Relaxed structures from a DFT study of interstitial B in PbS (Fm-3m)

They can include metastable forms and reference structures, such as a clean host or a free molecule. Learned potentials proposed many of the starting structures, and made any amorphous part.

A periodic cell (BPb27S27, charge +1), relaxed in HSE06:
55
Lattice="8.9129 0 -8.9129 0 8.9129 -8.9129 8.9129 8.9129 0" pbc="T T T"
Pb 9.669 9.533 -17.074
S 14.865 14.857 -14.901
Pb 14.839 17.806 -14.85
Pb 8.913 5.986 -14.751
Pb 11.981 9.012 -14.761
Pb 14.895 11.915 -14.829
S 11.973 12.031 -14.77
Pb 11.927 14.894 -14.813
Pb 8.942 11.96 -14.673
S 8.74 8.886 -14.494
S 5.824 8.879 -12.003
S 8.867 5.841 -11.902
S 14.835 11.858 -11.906
Pb 8.909 14.8 -11.911
Pb 14.836 14.827 -11.905
S 11.839 14.858 -11.874
Pb 11.892 17.807 -11.9
Pb 8.908 2.979 -11.803
Pb 8.886 8.914 -11.765
S 11.768 8.936 -11.847
S 8.881 11.832 -11.845
Pb 11.912 11.916 -11.846
S 15.372 8.761 -9.093
S 3.338 8.884 -9.084
S 5.926 5.838 -8.962
S 8.804 15.458 -9.027
Pb 6.021 2.974 -8.92
S 8.877 3.227 -8.946
Pb 3.075 5.987 -8.914
S 11.895 5.966 -8.907
Pb 6.064 8.911 -8.941
Pb 11.946 8.978 -8.874
S 5.982 11.834 -8.946
S 11.893 11.939 -8.852
Pb 3.154 11.959 -8.887
Pb 5.918 14.801 -8.919
Pb 8.981 5.975 -8.846
Pb 9.021 11.883 -8.806
S 9.19 9.138 -8.644
S 5.979 8.934 -6.057
S 6.018 3.005 -5.968
S 11.864 9.006 -5.958
Pb 2.997 3.009 -5.918
Pb 5.93 5.925 -5.947
S 8.92 5.966 -5.935
S 2.966 6.07 -5.948
Pb 8.955 8.977 -5.885
S 8.977 11.936 -5.935
Pb 5.816 8.876 -3.098
Pb 5.911 2.945 -3.005
Pb 2.97 5.927 -2.986
S 5.889 5.91 -3.026
S 2.948 3.007 -2.898
S 8.733 8.76 -2.46
B 8.224 8.267 -0.692

A periodic cell (BPb27S27, net moment 1 μB), relaxed in HSE06:
55
Lattice="8.9129 0 -8.9129 0 8.9129 -8.9129 8.9129 8.9129 0" pbc="T T T"
Pb 9.674 9.513 -17.071
S 14.867 14.858 -14.914
Pb 11.981 9.011 -14.76
S 11.958 12.028 -14.786
Pb 11.933 14.9 -14.807
Pb 8.926 5.978 -14.736
Pb 8.966 11.957 -14.665
S 8.742 8.888 -14.483
S 5.806 8.873 -12.019
S 8.854 5.835 -11.9
S 14.823 11.849 -11.917
Pb 8.907 14.791 -11.914
Pb 14.829 14.812 -11.911
S 11.826 14.859 -11.874
Pb 8.912 2.975 -11.798
S 11.743 8.937 -11.831
S 8.864 11.83 -11.822
Pb 11.903 11.912 -11.837
Pb 8.865 8.918 -11.749
S 15.366 8.767 -9.111
S 3.352 8.887 -9.081
S 5.926 5.834 -8.975
Pb 6.082 8.915 -8.96
S 6.004 11.83 -8.963
S 8.794 15.47 -9.036
Pb 6.026 2.973 -8.916
S 8.895 3.228 -8.927
Pb 3.089 5.977 -8.903
S 11.886 5.961 -8.912
Pb 11.967 8.975 -8.884
S 11.92 11.946 -8.866
Pb 3.162 11.957 -8.863
Pb 5.915 14.789 -8.921
Pb 8.991 5.971 -8.835
Pb 9.032 11.912 -8.795
S 9.213 9.163 -8.62
S 5.995 8.937 -6.082
S 6.011 3.006 -5.978
Pb 3.011 3.004 -5.903
Pb 5.934 5.922 -5.95
S 8.916 5.96 -5.944
S 2.968 6.078 -5.945
Pb 14.839 8.897 -5.943
Pb 8.945 8.974 -5.864
S 11.876 9.012 -5.949
Pb 5.991 11.91 -5.925
S 8.963 11.944 -5.908
Pb 5.799 8.888 -3.117
Pb 5.899 2.95 -3.016
Pb 2.966 5.922 -2.983
S 5.879 5.913 -3.035
Pb 11.885 8.899 -2.987
S 2.936 3.007 -2.905
S 8.715 8.767 -2.467
B 8.212 8.27 -0.706

A periodic cell (BPb27S27, charge -1, net moment 2 μB), relaxed in HSE06:
55
Lattice="8.9129 0 -8.9129 0 8.9129 -8.9129 8.9129 8.9129 0" pbc="T T T"
S 14.949 14.763 -14.965
S 8.945 8.884 -14.89
Pb 8.97 11.848 -14.873
S 11.956 11.771 -14.939
Pb 14.902 17.782 -14.883
Pb 12.007 14.736 -14.814
B 12.403 14.351 -12.406
S 5.888 8.848 -11.955
S 14.923 11.767 -11.984
Pb 12.008 11.964 -11.97
Pb 14.821 14.741 -11.985
S 8.945 5.921 -11.913
Pb 8.968 8.886 -11.893
S 11.827 8.883 -11.853
Pb 5.986 11.866 -11.91
S 8.932 11.882 -11.923
Pb 11.839 5.986 -11.837
S 11.407 15.381 -11.391
S 5.927 5.883 -8.988
S 11.885 5.947 -8.959
Pb 5.959 8.852 -8.961
Pb 11.913 8.882 -8.952
S 14.861 8.879 -8.97
S 5.955 11.821 -8.989
Pb 8.986 11.872 -8.96
S 11.899 11.905 -8.955
Pb 8.975 17.772 -8.951
S 8.913 2.932 -8.936
Pb 8.965 5.917 -8.944
S 8.92 8.88 -8.946
Pb 14.9 11.848 -8.94
Pb 3.019 11.877 -8.913
Pb 5.967 14.82 -8.935
S 8.873 14.819 -8.901
S 2.976 8.954 -8.85
Pb 3.047 5.903 -8.691
S 5.994 2.893 -6.018
Pb 3.02 2.956 -5.96
Pb 5.992 5.903 -5.977
S 5.995 8.846 -6.023
Pb 6.033 11.807 -6.009
S 8.967 11.828 -5.98
Pb 8.949 14.819 -5.952
S 3.021 5.884 -5.869
S 8.965 5.891 -5.948
Pb 3.019 8.894 -5.946
Pb 8.983 8.853 -5.936
S 11.928 8.857 -5.907
Pb 3.069 0.235 -3.052
Pb 0.026 2.97 -2.991
S 2.992 3.046 -3.02
S 5.873 5.877 -3.045
Pb 8.701 5.902 -3.03
Pb 5.963 8.893 -2.998
S 8.828 8.931 -3.002

A periodic cell (BPb27S27, net moment 1 μB), relaxed in HSE06:
55
Lattice="8.9129 0 -8.9129 0 8.9129 -8.9129 8.9129 8.9129 0" pbc="T T T"
S 8.938 8.874 -14.896
Pb 8.949 11.832 -14.893
S 11.923 11.787 -14.945
Pb 11.96 14.693 -14.881
S 14.934 14.774 -14.926
Pb 14.891 17.771 -14.875
B 12.403 14.32 -12.433
Pb 14.87 14.709 -11.955
S 8.96 5.91 -11.939
S 5.864 8.848 -11.939
Pb 8.93 8.891 -11.908
S 14.926 11.787 -11.943
Pb 5.997 11.863 -11.896
S 8.981 11.881 -11.938
Pb 11.963 11.872 -11.946
Pb 11.844 6.001 -11.84
S 11.837 9.035 -11.845
S 11.468 15.363 -11.428
S 8.929 2.944 -8.957
S 5.928 5.884 -8.961
S 11.887 5.937 -8.972
S 8.934 8.884 -8.962
S 14.866 8.875 -8.951
S 5.964 11.834 -8.961
Pb 8.974 11.862 -8.956
S 11.911 11.909 -9
Pb 8.966 17.766 -8.952
Pb 8.957 5.912 -8.943
S 2.988 8.938 -8.856
Pb 5.966 8.856 -8.948
Pb 11.921 8.888 -8.917
Pb 14.914 11.832 -8.923
Pb 3.02 11.858 -8.904
Pb 5.988 14.82 -8.921
S 8.889 14.825 -8.938
Pb 3.048 5.892 -8.67
S 5.969 2.902 -5.987
Pb 5.985 5.894 -5.969
S 8.971 5.887 -5.975
S 5.982 8.846 -6
Pb 3.011 8.891 -5.979
Pb 8.965 8.857 -5.953
Pb 6.025 11.814 -5.996
S 8.946 11.835 -5.992
Pb 11.927 11.859 -5.97
Pb 8.926 14.817 -5.964
S 3.026 5.892 -5.869
S 11.922 8.846 -5.873
Pb 3.054 0.293 -3.044
S 3.029 3.112 -3.046
S 5.882 5.891 -3.014
Pb 8.7 5.9 -3.031
Pb 5.988 8.889 -2.991
S 8.845 8.915 -3.016
Pb 8.921 11.868 -2.995

A periodic cell (BPb27S27, charge +3), relaxed in DD-RSH-CAM:
55
Lattice="8.9129 0 -8.9129 0 8.9129 -8.9129 8.9129 8.9129 0" pbc="T T T"
S 8.916 8.903 -14.826
S 12.228 12.299 -14.51
S 14.515 14.49 -14.512
B 13.369 13.398 -13.365
S 14.511 12.298 -12.222
S 12.225 14.489 -12.217
S 9.044 5.92 -11.891
Pb 11.874 5.943 -11.88
S 11.929 8.749 -11.89
Pb 8.904 8.913 -11.908
Pb 14.856 8.92 -11.885
S 5.964 9.092 -11.862
Pb 5.975 11.878 -11.852
S 8.803 11.889 -11.882
Pb 6.17 6.176 -11.658
Pb 11.679 11.661 -11.689
S 11.913 5.921 -9.034
S 5.948 11.889 -9.02
Pb 5.954 2.943 -8.871
S 8.919 2.971 -8.908
Pb 8.906 5.916 -8.92
Pb 2.943 5.954 -8.886
S 3.003 8.904 -8.911
Pb 5.915 8.912 -8.922
S 8.935 8.887 -8.892
Pb 11.869 8.899 -8.947
S 14.867 8.903 -8.88
Pb 8.907 11.865 -8.922
S 8.925 14.83 -8.903
S 5.939 5.921 -8.786
S 11.894 11.888 -8.805
Pb 11.657 6.167 -6.168
S 6.064 2.81 -6.059
S 2.832 6.124 -6.075
Pb 6.137 11.662 -6.142
Pb 8.865 2.938 -5.968
Pb 5.945 5.945 -5.956
Pb 0.027 5.955 -5.974
Pb 2.931 8.907 -5.986
Pb 8.878 8.898 -5.959
Pb 14.839 8.916 -5.963
Pb 11.843 11.873 -5.987
S 8.788 5.92 -5.916
S 5.938 8.751 -5.901
S 11.898 9.094 -5.93
S 9.024 11.884 -5.936
Pb 0.04 2.939 -2.957
Pb 8.883 5.958 -2.954
S 8.949 8.902 -2.965
Pb 11.862 8.914 -2.985
S 2.853 2.81 -2.853
S 6.084 6.13 -2.831
Pb 2.943 2.934 -0.049
Pb 5.959 5.958 -0.033
Pb 8.898 8.91 -0.02

A periodic cell (BPb27S27, charge +2, net moment 1 μB), relaxed in DD-RSH-CAM:
55
Lattice="8.9129 0 -8.9129 0 8.9129 -8.9129 8.9129 8.9129 0" pbc="T T T"
Pb 9.576 9.503 -17.169
S 14.864 14.856 -14.893
Pb 5.957 8.907 -14.807
S 11.908 11.943 -14.833
Pb 14.897 11.914 -14.818
Pb 11.94 14.875 -14.802
Pb 8.926 5.983 -14.719
Pb 12.002 8.949 -14.74
Pb 8.944 11.99 -14.678
S 8.817 8.921 -14.558
S 5.833 8.892 -11.993
Pb 14.708 8.925 -12.032
Pb 8.949 14.758 -11.952
S 8.877 5.846 -11.908
Pb 3.022 8.908 -11.871
S 11.786 8.927 -11.865
S 14.828 11.873 -11.912
Pb 14.841 14.83 -11.899
S 11.847 14.856 -11.876
Pb 8.926 3.027 -11.8
Pb 8.919 8.94 -11.781
S 8.882 11.824 -11.828
Pb 11.924 11.915 -11.846
S 15.355 8.726 -9.116
S 8.775 15.458 -9.053
S 5.918 5.844 -8.951
S 3.276 8.918 -9.007
Pb 6.025 3.024 -8.902
S 8.916 3.258 -8.906
Pb 3.107 5.982 -8.903
S 11.878 5.984 -8.897
Pb 6.05 8.938 -8.908
S 5.999 11.826 -8.943
S 11.918 11.938 -8.884
Pb 3.15 11.989 -8.886
Pb 5.876 14.757 -8.88
Pb 8.994 6.012 -8.833
Pb 11.944 8.994 -8.841
Pb 9.03 11.937 -8.799
S 9.17 9.18 -8.665
S 5.983 2.999 -5.968
S 8.929 5.986 -5.95
S 5.961 8.927 -6.038
Pb 3.026 3.017 -5.889
Pb 5.946 5.928 -5.911
S 2.982 6.008 -5.931
Pb 8.988 8.994 -5.888
S 11.877 8.959 -5.947
S 8.943 11.938 -5.909
Pb 5.93 2.979 -2.986
Pb 3.006 5.929 -2.97
S 5.905 5.927 -3.01
S 2.946 2.999 -2.93
S 8.708 8.724 -2.477
B 8.056 8.094 -0.859

A periodic cell (BPb27S27, charge +1), relaxed in DD-RSH-CAM:
55
Lattice="8.9129 0 -8.9129 0 8.9129 -8.9129 8.9129 8.9129 0" pbc="T T T"
Pb 9.667 9.526 -17.076
S 14.868 14.857 -14.904
Pb 8.915 5.987 -14.753
Pb 14.896 11.915 -14.832
S 11.969 12.033 -14.775
Pb 11.928 14.898 -14.813
Pb 11.993 9.003 -14.749
Pb 8.94 11.965 -14.672
S 8.751 8.893 -14.501
S 5.817 8.88 -12.009
S 8.868 5.837 -11.899
S 14.834 11.858 -11.906
Pb 8.91 14.792 -11.916
Pb 14.835 14.829 -11.906
S 11.836 14.858 -11.872
Pb 8.907 2.972 -11.803
Pb 8.879 8.909 -11.753
S 11.762 8.934 -11.842
S 8.878 11.827 -11.837
Pb 11.909 11.916 -11.846
S 15.371 8.759 -9.094
S 3.331 8.891 -9.073
S 5.928 5.834 -8.96
S 8.81 15.461 -9.021
Pb 6.021 2.968 -8.921
S 8.885 3.231 -8.938
Pb 3.073 5.987 -8.912
S 11.895 5.969 -8.905
Pb 6.077 8.906 -8.947
Pb 11.959 8.979 -8.874
S 5.99 11.83 -8.948
S 11.9 11.946 -8.853
Pb 3.155 11.965 -8.889
Pb 5.913 14.792 -8.918
Pb 8.979 5.991 -8.848
Pb 9.02 11.897 -8.808
S 9.191 9.144 -8.643
S 5.984 8.933 -6.062
S 6.017 3.006 -5.97
Pb 5.932 5.925 -5.951
S 11.87 9.006 -5.953
Pb 2.999 3.011 -5.916
S 8.922 5.969 -5.935
S 2.968 6.067 -5.945
Pb 14.837 8.895 -5.947
Pb 8.955 8.977 -5.873
S 8.976 11.943 -5.928
Pb 5.803 8.878 -3.11
Pb 5.91 2.94 -3.006
Pb 2.966 5.928 -2.984
S 5.89 5.91 -3.025
Pb 11.881 8.896 -2.988
S 2.945 3.008 -2.899
S 8.731 8.758 -2.461
B 8.206 8.246 -0.711

A periodic cell (BPb27S27, net moment 1 μB), relaxed in DD-RSH-CAM:
55
Lattice="8.9129 0 -8.9129 0 8.9129 -8.9129 8.9129 8.9129 0" pbc="T T T"
Pb 9.669 9.496 -17.076
S 14.876 14.858 -14.912
Pb 11.982 9.001 -14.759
S 11.956 12.031 -14.786
Pb 11.935 14.907 -14.803
Pb 8.929 5.973 -14.742
Pb 8.962 11.967 -14.669
S 8.741 8.898 -14.466
S 5.804 8.877 -12.022
S 8.856 5.838 -11.901
S 14.823 11.85 -11.916
Pb 8.907 14.774 -11.924
Pb 14.82 14.815 -11.916
S 11.828 14.858 -11.864
Pb 8.91 2.978 -11.801
S 11.738 8.933 -11.82
S 8.86 11.824 -11.811
Pb 11.898 11.915 -11.835
Pb 8.858 8.914 -11.733
S 15.37 8.764 -9.113
S 3.368 8.896 -9.083
S 5.927 5.837 -8.972
Pb 6.098 8.909 -8.968
S 6.017 11.824 -8.966
S 8.8 15.476 -9.032
Pb 6.021 2.978 -8.917
S 8.91 3.239 -8.912
Pb 3.086 5.97 -8.9
S 11.895 5.979 -8.907
Pb 11.963 8.98 -8.88
Pb 3.157 11.966 -8.865
S 11.928 11.952 -8.871
Pb 5.906 14.774 -8.922
Pb 8.989 5.993 -8.837
Pb 9.033 11.917 -8.798
S 9.23 9.18 -8.603
S 6.006 8.932 -6.087
S 6.01 3.003 -5.977
Pb 3.006 2.998 -5.911
Pb 5.934 5.916 -5.95
S 8.92 5.977 -5.935
S 2.974 6.061 -5.941
Pb 14.829 8.897 -5.949
Pb 8.949 8.977 -5.866
S 11.875 9.003 -5.949
Pb 5.992 11.912 -5.928
S 8.958 11.949 -5.9
Pb 5.774 8.887 -3.141
Pb 5.895 2.948 -3.022
Pb 2.967 5.919 -2.983
S 5.886 5.916 -3.03
Pb 11.879 8.896 -2.997
S 2.936 3.005 -2.906
S 8.712 8.762 -2.463
B 8.188 8.242 -0.73

A periodic cell (BPb27S27, charge -1), relaxed in DD-RSH-CAM with forces of up to 0.11 eV/Å left:
55
Lattice="8.9129 0 -8.9129 0 8.9129 -8.9129 8.9129 8.9129 0" pbc="T T T"
S 14.936 14.761 -14.953
S 8.95 8.884 -14.888
Pb 8.97 11.845 -14.882
S 11.959 11.778 -14.938
Pb 14.906 17.777 -14.888
Pb 11.999 14.743 -14.829
B 12.406 14.344 -12.407
S 5.886 8.838 -11.952
S 14.921 11.775 -11.983
Pb 11.999 11.947 -11.961
Pb 14.838 14.746 -11.98
S 8.92 5.917 -11.927
Pb 8.959 8.889 -11.893
S 11.832 8.902 -11.856
Pb 5.983 11.86 -11.916
S 8.939 11.884 -11.928
Pb 11.834 5.99 -11.835
S 11.421 15.387 -11.4
S 5.924 5.881 -8.999
Pb 5.96 8.854 -8.957
S 14.861 8.878 -8.972
S 5.953 11.822 -8.989
Pb 8.982 11.874 -8.956
S 11.907 11.907 -8.96
Pb 8.974 17.769 -8.953
S 8.915 2.926 -8.936
Pb 8.959 5.911 -8.941
S 11.903 5.941 -8.937
S 8.923 8.881 -8.945
Pb 11.913 8.889 -8.944
Pb 14.907 11.843 -8.943
Pb 3.012 11.872 -8.917
Pb 5.978 14.82 -8.929
S 8.887 14.821 -8.911
S 2.978 8.944 -8.85
Pb 3.042 5.907 -8.69
S 5.994 2.891 -6.017
Pb 3.022 2.951 -5.958
Pb 5.995 5.902 -5.982
S 5.994 8.849 -6.019
Pb 6.032 11.808 -6.008
S 8.968 11.829 -5.975
Pb 8.941 14.818 -5.964
S 3.012 5.885 -5.872
S 8.976 5.892 -5.943
S 11.927 8.847 -5.903
Pb 3.022 8.896 -5.945
Pb 8.976 8.858 -5.938
Pb 3.059 0.255 -3.043
Pb 0.027 2.962 -2.988
S 2.992 3.057 -3.02
S 5.875 5.878 -3.036
Pb 8.7 5.906 -3.025
Pb 5.962 8.895 -3.001
S 8.832 8.923 -3.004

A periodic cell (BPb27S27, net moment 1 μB), relaxed in DD-RSH-CAM:
55
Lattice="8.9129 0 -8.9129 0 8.9129 -8.9129 8.9129 8.9129 0" pbc="T T T"
S 8.94 8.873 -14.897
Pb 8.952 11.83 -14.894
S 11.924 11.791 -14.946
Pb 11.959 14.705 -14.893
S 14.927 14.772 -14.921
Pb 14.893 17.771 -14.877
B 12.401 14.317 -12.437
Pb 14.881 14.722 -11.951
S 8.939 5.909 -11.948
S 5.863 8.839 -11.938
Pb 8.926 8.895 -11.911
S 14.927 11.79 -11.942
Pb 5.997 11.861 -11.895
S 8.985 11.881 -11.938
Pb 11.963 11.872 -11.943
Pb 11.84 6.004 -11.835
S 11.835 9.03 -11.844
S 11.476 15.371 -11.433
S 8.93 2.945 -8.957
S 5.932 5.885 -8.961
S 11.895 5.934 -8.952
S 8.937 8.882 -8.964
S 14.867 8.873 -8.952
S 5.964 11.835 -8.96
Pb 8.973 11.86 -8.956
S 11.912 11.91 -9.002
Pb 8.965 17.769 -8.952
Pb 8.953 5.91 -8.942
S 2.988 8.931 -8.858
Pb 5.967 8.858 -8.947
Pb 11.922 8.894 -8.913
Pb 14.916 11.83 -8.925
Pb 3.02 11.853 -8.906
Pb 5.993 14.818 -8.923
S 8.896 14.827 -8.944
Pb 3.049 5.892 -8.669
S 5.969 2.902 -5.986
Pb 5.984 5.891 -5.966
S 8.971 5.888 -5.98
S 5.982 8.842 -6
Pb 3.011 8.893 -5.976
Pb 8.963 8.86 -5.955
Pb 6.021 11.813 -5.992
S 8.947 11.836 -5.992
Pb 11.926 11.856 -5.971
Pb 8.927 14.815 -5.972
S 3.02 5.891 -5.862
S 11.922 8.836 -5.872
Pb 3.048 0.298 -3.04
S 3.029 3.125 -3.046
S 5.876 5.89 -3.007
Pb 8.702 5.896 -3.036
Pb 5.984 8.89 -2.992
S 8.848 8.909 -3.016
Pb 8.923 11.864 -2.996
